{"formula": "Hg3GeS4", "sg": "P1, #1", "xc": "HSE06+D3(BJ)", "remark": "without LO-TO splitting", "ω_max(Γ) [cm⁻¹]": 417}
{"formula": "Cd3ZnS3Se", "sg": "Pm, #6", "xc": "HSE06", "volume per atom [Å³ per atom]": 24.8}
{"formula": "Cu3InSb", "sg": "P-6m2, #187", "xc": "MACE-MPA-0 (machine-learned potential)", "enthalpy of formation [eV atom⁻¹]": 0.13}
{"formula": "L12 Fe3Pt", "sg": "Pm-3m, #221", "case": "under biaxial strain of +1.5% in the (111) plane", "experiment": "unstrained Fe3Pt (Pm-3m): volume = 14.49 Å³/atom (diffraction)", "xc": "PBEsol", "volume per atom [Å³ per atom]": 12.6}
{"formula": "MgCd2HgS4", "sg": "Pm", "xc": "PBEsol", "remark": "doubtful", "static dielectric constant": 10.5}
{"formula": "ordered Au4Sn0.5Si0.5", "sg": "P-42m, #111", "xc": "HSE06", "calculated energy gap [eV]": 0.00}
{"formula": "MgGeO3", "sg": "P21/m", "case": "+3.6% biaxial strain in the (001) plane, other dimensions held", "experiment": "unstrained MgGeO3 (Pbca): optical gap = 5.68 eV (polycrystal, 295 K, diffuse reflectance)", "xc": "LDA", "calculated direct gap Eg,dir [eV]": 3.144}
{"formula": "TiTaAlC", "sg": "P-3m1, #164", "xc": "LDA+SOC", "remark": "doubtful: it includes the strain energy of another functional's geometry", "enthalpy of formation [eV atom⁻¹]": -0.67}
{"formula": "Zr8AgAuIn2", "sg": "C2/m", "xc": "r2SCAN", "volume per atom [Å³ per atom]": 21.7}
{"formula": "Zr2SiPTe2", "sg": "P-4m2", "xc": "SCAN", "DOS near EF (about ±0.2 eV) [states/eV per atom]": 0.232}
{"formula": "Ti2CuPb", "sg": "P4/mmm", "xc": "HSE06", "enthalpy of formation [eV atom⁻¹]": -0.04}
{"formula": "YTi2Ge2", "sg": "I4/mmm", "xc": "PET-OMat-S (machine-learned potential)", "lowest zone-center optical phonon frequency (negative if imaginary) [cm⁻¹]": 127.7}